First-principles data

AlIn₂P₃ in P3m1, no. 156, uniaxial strain ε = +1.6% along [0001]; PBE; avg. transverse strain εT: -0.337 %
alpha-Zr, at 4 GPa; r²SCAN; average volume per atom: 22.6 Å³/atom [experimental value: Zr (P63/mmc) at ambient pressure: volume = 23.28 Å³/atom (diffraction)]
Li₂O₂Pd in Immm, no. 71, uniaxial strain ε = -0.75% along [010]; PBEsol; distance from Li to its farthest first-shell neighbor: 2.042 angstrom; avg. transverse strain εT: 0.145 %
AuInSeTe in R3m, no. 160, under uniaxial strain of +2.4% in the [0001] direction, other dimensions fixed; PBE; density of states N(E) averaged over approximately EF ± 0.2 eV: 0.209 states/eV per atom; Fermi velocity averaged over the Fermi surface: 4.280 10⁵ m/s
Ba₂NbO₆Ti in P4/mmm, no. 123; MACE-MPA-0 (machine-learned potential); average volume per atom: 13.8 Å³/atom
InTe, 2D slab; HSE06; ionisation energy: 5.82 eV
FeNiPdPt in Pmmm, no. 47, uniaxial strain ε = -1% along [001]; optB86b-vdW; density of states N(E) averaged over approximately EF ± 0.2 eV: 0.928 states/eV per atom; Fermi velocity averaged over the Fermi surface: 2.840 10⁵ m/s; spin polarization near the Fermi level: -59.34 %; largest local magnetic moment (spin contribution): 3.150 Bohr magnetons
O₅TiW in Pmn2₁, no. 31; PBEsol; lattice constant a: 3.792 angstrom; b: 3.852 angstrom; cell parameter along the c axis: 12.56 angstrom; ρ_calc: 5.644 g/cm3; mean NN distance: 1.814 angstrom
NV in P6₃/mmc, no. 194, ε_biax = +1.5% in the (0001) plane, all other strains zero; GFN1-xTB (tight binding); ΔE vs. the undeformed cell: 3.424 meV atom⁻¹; direction-averaged in-plane stress σip (positive for tension): 3.578 GPa
Hf2SnGeO8 in Cmmm, +1% biaxial strain in the (001) plane; PBEsol; lattice constant a: 6.711 angstrom; b: 6.770 angstrom; cell parameter along the c axis: 6.207 angstrom; ρ_calc: 7.964 g/cm3; mean NN distance: 1.987 angstrom; shortest Sn–neighbor distance in the first coordination shell: 2.054 angstrom
As₂In₃P in Imm2, no. 44; PBEsol+D3(BJ); incompressibility: 63 GPa
LiNbO3-type GeO₃Zn, (0001) biaxial strain, ε = +2%; PBEsol; average volume per atom: 9.8 Å³/atom
ScGaN2 in R-3m, +1% biaxial strain in the (0001) plane, other dimensions held; WC; theoretical min. direct gap: 2.724 eV
GeO₆Sb₂ in P-31m, no. 162; PBEsol; me*: 0.47 mₑ
L12 SnNi3 in Pm-3m; PBE; Fermi velocity averaged over the Fermi surface: 1.625 10⁵ m/s
TaW₆ in C2/m, no. 12, ε_biax = -3.6% in the (001) plane, all other strains zero; PBEsol (remark: doubtful: the k-mesh, or the interpolation on it, may be too coarse); density of states N(E) averaged over approximately EF ± 0.2 eV: 0.389 states/eV per atom
S₂V, 2D slab; WC; workfunction: 6.07 eV
Li2TaNbO6 in R-3, +2.4% biaxial strain in the (0001) plane, other dimensions held; PBEsol; theoretical electronic band gap: 2.69 eV
NiTi₂ in Fm-3m, no. 225; RPBE; density of states N(E) averaged over approximately EF ± 0.2 eV: 1.850 states/eV per atom; Fermi velocity averaged over the Fermi surface: 1.969 10⁵ m/s; polycrystalline shear modulus in the Voigt-Reuss-Hill approximation: 12.44 GPa; Young's modulus E in the Hill approximation: 36.08 GPa; c11: 154.5 GPa; c12: 101.4 GPa
ordered Ga₁.₅Al₀.₅O₃ in Cm, no. 8, uniaxial strain ε = -1% along [010]; PET-MAD-S 1.6 (machine-learned potential); ΔE vs. the undeformed cell: 1.025 meV atom⁻¹; tension-positive uniaxial stress: -3.090 GPa
WRuSi in F-43m; PBEsol; longitudinal wave velocity of the polycrystalline aggregate: 5.755 km/s; vt (polycrystal): 2.816 km/s; elastic-constant Debye temperature TD: 373.4 K
N₂SnZn in P-6m2, no. 187, constrained to the ZnGeN₂ lattice; r²SCAN; density of states N(E) averaged over approximately EF ± 0.2 eV: 0.204 states/eV per atom
Cu2InGaO4 in P-3m1, +1.2% uniaxial strain along [1-100]; MACE-MPA-0 (machine-learned potential); ΔE vs. the undeformed cell: 0.742 meV atom⁻¹; tension-positive uniaxial stress: 1.527 GPa
CoPd₆Pt in R-3m, no. 166; EAM (force field); c11: 219.7 GPa; c12: 132.0 GPa; c13: 99.21 GPa; c33: 249.4 GPa; c44: 12.07 GPa